First-principles data

| crystal | symmetry | case | theory | result | observed |
|---|---|---|---|---|---|
| FeAsS | P21/c | - | TPSSh | theoretical E$_{g}$ 1.3 eV | band gap 0.78 eV |
| 2H-copper aluminum oxide | P6$_{3}$/mmc, No. 194 | -4.5% uniaxial strain along [1-100] | PET-OMAD-S (machine-learned potential) | cell volume per atom 10 Å³/atom | unstrained CuAlO2 (P63/mmc): volume 9.99 Å³/atom (diffraction) |